First-principles data

| formula | symmetry | system | experiment | theory | remark | result |
|---|---|---|---|---|---|---|
| AlVO4 | P2/c | - | - | GGA-PBEsol | without LO-TO splitting | highest phonon wavenumber at q = 0 (without LO–TO splitting) 835 cm⁻¹ |
| FeTiF6 | P-1 | on the lattice of MnTiF6 | - | HSE | doubtful | calculated energy band gap 1.6 eV |
| rhombohedral nickel boride NiB4 | No. 166 | - | - | SG4 | without LO-TO splitting | highest phonon wavenumber at q = 0 (without LO–TO splitting) 960 cm⁻¹ |
| tetragonal cesium sodium mercury selenide CsNaHgSe2 | No. 119 | - | - | PET-OMat-S+D3(BJ) (machine-learned potential) | - | second-order elastic constant C44 10.66 GPa; VRH Poisson's ratio 0.260; aggregate compressional wave velocity V_P 2.589 km/s; v_t (polycrystal) 1.475 km/s; θ_D^el 157.1 K |
| trigonal Zn2GaAl2 intermetallic | No. 164 | - | - | r²SCAN | - | ΔH_f 0.2 eV/atom |
| cubic magnesium zinc oxide MgZn3O4 | No. 215 | uniaxial [001] strain of -3% | MgZn3O4 (alloy, P63mc): band gap 3.83 eV (film, optical absorption) | HSE | - | calculated energy band gap 3.0 eV |
| orthorhombic Ca4GeO8Si | No. 22 | - | - | vdW-DF3-opt2 | - | direction-averaged hole mass m_h (harmonic mean) 1.711 mₑ |
| orthorhombic Pt2CuAl intermetallic | No. 65 | - | - | HISS | - | near-Fermi-level density of states (DOS, window half-width ≈ 0.2 eV) 0.203 states/eV per atom; average Fermi velocity 11.04 10⁵ m/s; total-energy difference E − E_I4/mmm 60.32 meV atom⁻¹ |
| trigonal BaSi2 | P-3m1 | -0.75% biaxial strain in the (0001) plane | BaSi2 (high-pressure form, EuGe2 type, P-3m1): density 4.26 g/cm³; unstrained BaSi2 (P-3m1): a = 4.061, c = 5.293 Å (polycrystal, powder XRD) | r²SCAN | - | unit-cell parameter a 4.026 Å; cell parameter along the c axis 5.404 Å; volumetric mass density 4.236 g/cc; mean nearest-neighbour distance 2.720 Å; shortest Ba–neighbor distance in the first coordination shell 3.309 Å; d_max from Ba to its first coordination shell 3.309 Å |
| trigonal Pt2Fe7 intermetallic | No. 162 | - | - | GGA-PBEsol | doubtful: the cell is unstable against strain in DFT | second-order elastic constant C11 234.4 GPa; second-order elastic constant C12 165.0 GPa; second-order elastic constant C13 197.0 GPa; second-order elastic constant C33 280.3 GPa; second-order elastic constant C44 -283.0 GPa |
| orthorhombic AlAs2B | No. 25 | +1.5% (001) biaxial strain | - | PET-OMat-S+D3(BJ) (machine-learned potential) | without LO-TO splitting | highest phonon wavenumber at q = 0 (without LO–TO splitting) 619 cm⁻¹ |
| orthorhombic yttrium indium telluride YInTe2 | No. 38 | - | - | HSE | - | ΔH_f -1.1 eV/atom |
| rhombohedral lanthanum aluminate | - | uniaxial [11-20] strain of +1% | - | r²SCAN | - | E_strained − E_unstrained 0.811 meV atom⁻¹; applied uniaxial stress (σ > 0 for tension) 2.923 GPa |
| Zr2TiHfN4 | P3m1 | - | - | GGA-PBEsol | without LO-TO splitting | highest phonon wavenumber at q = 0 (without LO–TO splitting) 666 cm⁻¹ |
| half-Heusler AsIrTi | - | - | - | LDA | - | direction-averaged hole mass m_h (harmonic mean) 0.437 mₑ; G_Hill 67.63 GPa; Young's modulus (Voigt–Reuss–Hill average) 182.0 GPa; second-order elastic constant C11 262.4 GPa; second-order elastic constant C12 163.9 GPa |
| monoclinic rubidium thallium indium chloride RbTlIn2Cl4 | No. 10 | - | - | GGA-PBEsol | without LO-TO splitting | highest phonon wavenumber at q = 0 (without LO–TO splitting) 150 cm⁻¹ |